Simulation summary

chalcopyrite-type NaPN2 | harmonic phonons in HSE06 (as a correction to r2SCAN's) | lowest zone-center optical phonon frequency (HSE06, imaginary shown as negative): 149 1/cm | ω_max(Γ) (HSE06, no LO-TO splitting): 1138 1/cm | lowest HSE06 phonon frequency among modes that double the primitive cell (negative if imaginary): 95 1/cm | minimum phonon frequency ω_min from the HSE06 hybrid functional (negative if imaginary, otherwise 0): 0 1/cm | maximum phonon frequency (HSE06): 1223 1/cm | ⟨ωph⟩ (HSE06): 520 1/cm
TlPbZrNbO6 (R3m), element: Zr | harmonic phonons in HSE06 (as a correction to r2SCAN's) | lowest zone-center optical phonon frequency (HSE06, imaginary shown as negative): 61 1/cm | ω_max(Γ) (HSE06, no LO-TO splitting): 842 1/cm | lowest phonon frequency at cell-doubling wavevectors (HSE06, negative if imaginary): 34 1/cm | minimum phonon frequency ω_min from the HSE06 hybrid functional (negative if imaginary, otherwise 0): 0 1/cm | maximum phonon frequency (HSE06): 848 1/cm | ⟨ωph⟩ (HSE06): 287 1/cm
GeO2 (I4_1/amd), element: Ge | harmonic phonons in HSE06 (as a correction to r2SCAN's) | lowest zone-center optical phonon frequency (HSE06, imaginary shown as negative): 203 1/cm | ω_max(Γ) (HSE06, no LO-TO splitting): 837 1/cm | lowest phonon frequency at cell-doubling wavevectors (HSE06, negative if imaginary): 100 1/cm | minimum phonon frequency ω_min from the HSE06 hybrid functional (negative if imaginary, otherwise 0): 0 1/cm | maximum phonon frequency (HSE06): 853 1/cm | ⟨ωph⟩ (HSE06): 449 1/cm [experiment: GeO2 (rutile-type, P42/mnm): highest zone-centre phonon = 873 cm⁻¹ (300 K, micro-Raman spectroscopy)]
CrN2 (P-6m2) | harmonic phonons in HSE06 (as a correction to r2SCAN's) | lowest zone-center optical phonon frequency (HSE06, imaginary shown as negative): 670 1/cm | ω_max(Γ) (HSE06, no LO-TO splitting): 1229 1/cm | lowest HSE06 phonon frequency among modes that double the primitive cell (negative if imaginary): 234 1/cm | minimum phonon frequency ω_min from the HSE06 hybrid functional (negative if imaginary, otherwise 0): 0 1/cm | maximum phonon frequency (HSE06): 1229 1/cm | ⟨ωph⟩ (HSE06): 638 1/cm
RbCuS4 (C2/c), element: Cu | harmonic phonons in HSE06 (as a correction to r2SCAN's) | lowest zone-center optical phonon frequency (HSE06, imaginary shown as negative): 28 1/cm | ω_max(Γ) (HSE06, no LO-TO splitting): 488 1/cm | lowest phonon frequency at cell-doubling wavevectors (HSE06, negative if imaginary): -12 1/cm | maximum phonon frequency (HSE06): 488 1/cm
K2CuAuS4 (Amm2), element: Cu | harmonic phonons in HSE06 (as a correction to r2SCAN's) | lowest zone-center optical phonon frequency (HSE06, imaginary shown as negative): 28 1/cm | ω_max(Γ) (HSE06, no LO-TO splitting): 404 1/cm | lowest phonon frequency at cell-doubling wavevectors (HSE06, negative if imaginary): 20 1/cm | minimum phonon frequency ω_min from the HSE06 hybrid functional (negative if imaginary, otherwise 0): 0 1/cm | maximum phonon frequency (HSE06): 407 1/cm | ⟨ωph⟩ (HSE06): 180 1/cm
SrGa2O4 (Pnma), element: Sr | harmonic phonons in HSE06 (as a correction to r2SCAN's) | lowest zone-center optical phonon frequency (HSE06, imaginary shown as negative): 85 1/cm | ω_max(Γ) (HSE06, no LO-TO splitting): 641 1/cm | lowest phonon frequency at cell-doubling wavevectors (HSE06, negative if imaginary): 55 1/cm | minimum phonon frequency ω_min from the HSE06 hybrid functional (negative if imaginary, otherwise 0): 0 1/cm | maximum phonon frequency (HSE06): 644 1/cm | ⟨ωph⟩ (HSE06): 339 1/cm
AlVO4 (P3_121), element: V | harmonic phonons in HSE06 (as a correction to r2SCAN's) (remark: relaxed again to a volume 9% larger than its try's) | lowest zone-center optical phonon frequency (HSE06, imaginary shown as negative): 21 1/cm | ω_max(Γ) (HSE06, no LO-TO splitting): 1083 1/cm | lowest phonon frequency at cell-doubling wavevectors (HSE06, negative if imaginary): 19 1/cm | minimum phonon frequency ω_min from the HSE06 hybrid functional (negative if imaginary, otherwise 0): 0 1/cm | maximum phonon frequency (HSE06): 1089 1/cm | ⟨ωph⟩ (HSE06): 456 1/cm
CsCuS2 (Cmcm), element: Cu | harmonic phonons in HSE06 (as a correction to r2SCAN's) | lowest zone-center optical phonon frequency (HSE06, imaginary shown as negative): 6 1/cm | ω_max(Γ) (HSE06, no LO-TO splitting): 407 1/cm | lowest phonon frequency at cell-doubling wavevectors (HSE06, negative if imaginary): -12 1/cm | minimum phonon frequency ω_min from the HSE06 hybrid functional (negative if imaginary, otherwise 0): -12 1/cm | maximum phonon frequency (HSE06): 414 1/cm
AgHgBeInTe4 (I-4) | harmonic phonons in HSE06 (as a correction to r2SCAN's) | lowest zone-center optical phonon frequency (HSE06, imaginary shown as negative): 39 1/cm | ω_max(Γ) (HSE06, no LO-TO splitting): 436 1/cm | lowest phonon frequency at cell-doubling wavevectors (HSE06, negative if imaginary): 27 1/cm | minimum phonon frequency ω_min from the HSE06 hybrid functional (negative if imaginary, otherwise 0): 0 1/cm | maximum phonon frequency (HSE06): 442 1/cm | ⟨ωph⟩ (HSE06): 137 1/cm
V2P2O7 (P2_1/c), element: V | harmonic phonons in HSE06 (as a correction to r2SCAN's, with PBEsol+U's Born charges) | lowest zone-center optical phonon frequency (HSE06, imaginary shown as negative): 99 1/cm | ω_max(Γ) (HSE06, no LO-TO splitting): 1227 1/cm | lowest phonon frequency at cell-doubling wavevectors (HSE06, negative if imaginary): 58 1/cm | minimum phonon frequency ω_min from the HSE06 hybrid functional (negative if imaginary, otherwise 0): 0 1/cm | maximum phonon frequency (HSE06): 1253 1/cm | ⟨ωph⟩ (HSE06): 502 1/cm
Li2O2 (P-62m), element: Li | harmonic phonons in HSE06 (as a correction to r2SCAN's) | lowest zone-center optical phonon frequency (HSE06, imaginary shown as negative): 88 1/cm | ω_max(Γ) (HSE06, no LO-TO splitting): 959 1/cm | lowest phonon frequency at cell-doubling wavevectors (HSE06, negative if imaginary): 76 1/cm | minimum phonon frequency ω_min from the HSE06 hybrid functional (negative if imaginary, otherwise 0): 0 1/cm | maximum phonon frequency (HSE06): 959 1/cm | ⟨ωph⟩ (HSE06): 398 1/cm [experiment: Li2O2 (P63/mmc): highest zone-centre phonon = 790 cm⁻¹ (powder, Raman)]
3C-SiC (F-43m) | harmonic phonons in HSE06 (as a correction to r2SCAN's) | lowest zone-center optical phonon frequency (HSE06, imaginary shown as negative): 810 1/cm | ω_max(Γ) (HSE06, no LO-TO splitting): 810 1/cm | lowest HSE06 phonon frequency among modes that double the primitive cell (negative if imaginary): 270 1/cm | minimum phonon frequency ω_min from the HSE06 hybrid functional (negative if imaginary, otherwise 0): 0 1/cm | maximum phonon frequency (HSE06): 990 1/cm | ⟨ωph⟩ (HSE06): 609 1/cm [experiment: highest zone-centre phonon = 797.5 cm⁻¹ (3C (zinc blende), 292 K, FTIR reflectance)]
PbZrO3 (P4/nmm), element: Zr | harmonic phonons in HSE06+D3 (as a correction to r2SCAN+rVV10's) (remark: relaxed again to a c axis 8% shorter than its try's) | lowest zone-center optical phonon frequency (HSE06, imaginary shown as negative): 56 1/cm | ω_max(Γ) (HSE06, no LO-TO splitting): 674 1/cm | lowest phonon frequency at cell-doubling wavevectors (HSE06, negative if imaginary): -176 1/cm | minimum phonon frequency ω_min from the HSE06 hybrid functional (negative if imaginary, otherwise 0): -176 1/cm | maximum phonon frequency (HSE06): 682 1/cm
V2Ru4ZnSn (P4/mmm), element: Sn | harmonic phonons in HSE06 (as a correction to r2SCAN's) | lowest zone-center optical phonon frequency (HSE06, imaginary shown as negative): 117 1/cm | ω_max(Γ) (HSE06, no LO-TO splitting): 321 1/cm | lowest phonon frequency at cell-doubling wavevectors (HSE06, negative if imaginary): 92 1/cm | minimum phonon frequency ω_min from the HSE06 hybrid functional (negative if imaginary, otherwise 0): 0 1/cm | maximum phonon frequency (HSE06): 339 1/cm | ⟨ωph⟩ (HSE06): 201 1/cm